DFT results

According to SevenNet-0 (machine-learned potential), the molybdenum cobalt nickel phosphide Mo₂CoNiP₂ [P-62m] (+3% shear, axes [0001] and [1-100]) has a strain energy per atom of 0.605 meV/atom and a shear stress of 0.981 GPa.

At the EAM (force field) level, CoPdNi₂ intermetallic [Pmm2] shows a lowest zone-center optical phonon frequency (negative if imaginary) of 105.3 cm⁻¹.

According to PBE, InGaSbBi [R3m] has a theoretical VBM–CBM gap of 0.00 eV.

According to Stillinger-Weber (force field), HgZn₃SeSTe₂ [Cm] has an atomic volume of 26.0 A^3/atom.

At the PBEsol level, the indium copper oxide InCu₃O₂ [R-3m] shows a lattice parameter a of 5.741 Å, a c lattice constant of 9.734 Å, a D_calc of 6.051 g/cm3, an average nearest-neighbor distance ⟨dNN⟩ of 1.940 Å, a shortest In–neighbor distance in the first coordination shell of 2.451 Å and a maximum distance from In to its first-shell neighbors of 2.451 Å.

According to PBE, the tantalum vanadium oxide Ta₃VO₁₀ [Pm] has an atomic volume of 13.7 A^3/atom.

At the PBE level, NiHI [P6₃/mmc] shows a lattice parameter a of 4.403 Å, a c lattice constant of 6.457 Å, a D_calc of 5.716 g/cm3, an average nearest-neighbor distance ⟨dNN⟩ of 1.924 Å, a shortest H–neighbor distance in the first coordination shell of 1.614 Å and a maximum distance from H to its first-shell neighbors of 1.614 Å.

According to SevenNet-l3i5 (machine-learned potential), Ni₂Zn₂PAs [P4mm] has an atomic volume of 13.6 A^3/atom.

At the PBE level, the scandium yttrium nitride Sc₄YN₅ [I4/mmm] shows a second-order elastic constant C44 of 151.1 GPa, a ν (Hill average) of 0.193, a polycrystalline P-wave velocity of 9.013 km s⁻¹, a polycrystalline transverse sound velocity of 5.557 km s⁻¹ and a θD from the mean sound velocity of 792.6 K.

According to PBEsol, the scandium aluminum gallium nitride Sc₄AlGaN₆ [P4/nmm] (ε_biax = -0.75% in the (100) plane) has a strain energy per atom of 1.967 meV/atom and an avg. in-plane stress (+ = tension) of -3.797 GPa.

According to PBEsol, the indium gallium aluminum phosphide InGaAlP₃ [P3m1] has a lowest zone-center optical phonon frequency (negative if imaginary) of 56.78 cm⁻¹.

According to PBEsol, SrPtBi intermetallic [P-6m2] (at 2 GPa) has a density of states within about 0.2 eV of the Fermi energy of 0.386 states/eV per atom and an average electron speed at the Fermi level of 6.371 10⁵ m/s.

According to r2SCAN, RuMoGeSi₃ [P4mm] has a density of states within about 0.2 eV of the Fermi energy of 0.394 states/eV per atom.

At the rev-vdW-DF2 level, Hf₂S₂SeTe [Cm] shows an E_form of -1.39 eV per atom.

At the PBEsol level, the zirconium chromium nitride ZrCrN₂ [P-6] (remark: doubtful) shows a density of states within about 0.4 eV of the Fermi energy of 0.405 states/eV per atom, a spin polarization near EF of 8.93 % and a max. atomic spin moment ms of 1.335 μB.

According to revPBE, the lutetium niobium oxide LuNbO₂ [R-3m] (remark: doubtful: it includes the strain energy of another functional's geometry) has an E_form of -1.76 eV per atom.

According to PBE, the lutetium gallium aluminum oxide Lu₂GaAlO₆ [R3] has an atomic volume of 11.2 A^3/atom.

According to PET-OMAD-S (machine-learned potential), B1 yttrium monosulfide has an atomic volume of 20.3 A^3/atom. When it is measured, the volume is 20.65 Å³/atom (diffraction).

According to PBE, cubic perovskite calcium hafnate [Pm-3m] has an atomic volume of 14.0 A^3/atom.

At the mBJ level, the scandium copper indium oxide ScCu₂InO₄ [P2/m] shows a theoretical VBM–CBM gap of 1.45 eV.

At the PET-OMAD-S (machine-learned potential) level, NiSi₃P₄ [I-42m] (+4.5% uniaxial deformation along [110]) shows a strain energy per atom of 12.46 meV/atom and a uniaxial stress (+ tensile, − compressive) of 5.176 GPa.

At the r2SCAN level, TaN (tantalum mononitride) [I4₁md] (ε_biax = -1% in the (110) plane) shows a strain perpendicular to the (110) plane of 0.514 %.

According to PBE, Fe₂S₃ (ferric sulfide) [R-3c] (-3% uniaxial deformation along [0001]) (remark: doubtful) has a density of states within about 0.2 eV of the Fermi energy of 0.363 states/eV per atom.

At the PBEsol level, CdMgSSe [P3m1] shows an atomic volume of 25.3 A^3/atom.

According to optB88-vdW, the magnesium mercury zinc sulfide Mg₂HgZnS₄ [P4mm] (remark: doubtful: it includes the strain energy of another functional's geometry) has an E_form of -0.98 eV per atom.

At the MACE-MPA-0 (machine-learned potential) level, Pb₂ZrTiO₆ (PZT 50/50) [Pmm2] (ε_biax = +1% in the (010) plane) (remark: doubtful: it relaxed to a cell whose proportions differ from the given one's by over 8%) shows an atomic volume of 14.9 A^3/atom.

At the PBEsol level, Ir₂P (diiridium phosphide) [Fm-3m] shows an E_form of -0.43 eV per atom.

At the PBE+D3(BJ) level, Bi₃InS₃Se₃ [R3m] (ε_biax = -1% in the (001) plane) shows a hole effective mass (harmonic mean over directions) of 0.558 mₑ, a strain energy per atom of 1.610 meV/atom and an avg. in-plane stress (+ = tension) of -0.966 GPa.

At the PBEsol level, the magnesium cadmium tungsten oxide MgCdW₂O₈ [P2] shows a theoretical VBM–CBM gap of 3.11 eV.

At the PBEsol level, MoAl₁₂ intermetallic [Im-3] (-1% uniaxial deformation along [111]) shows a lattice parameter a of 7.525 Å, a D_calc of 3.272 g/cm3, an average nearest-neighbor distance ⟨dNN⟩ of 2.710 Å, a shortest Al–neighbor distance in the first coordination shell of 2.703 Å, a maximum distance from Al to its first-shell neighbors of 2.883 Å and a mean transverse normal strain of 0.270 %. Experiment gives unstrained MoAl12 (cubic, Im-3) a = 7.582 Å. Experiment gives unstrained MoAl12 (Im-3) a density of 3.28 g/cm³ (pycnometric).

At the AM05 level, the lithium lead silicide LiPbSi [P6₃/mmc] (same cell size and shape as LiPbGe) (remark: doubtful) shows a density of states within about 0.2 eV of the Fermi energy of 0.436 states/eV per atom.

At the PBEsol level, BaSrHfTiO6 [F-43m] shows a theoretical direct gap Eg,dir of 2.471 eV.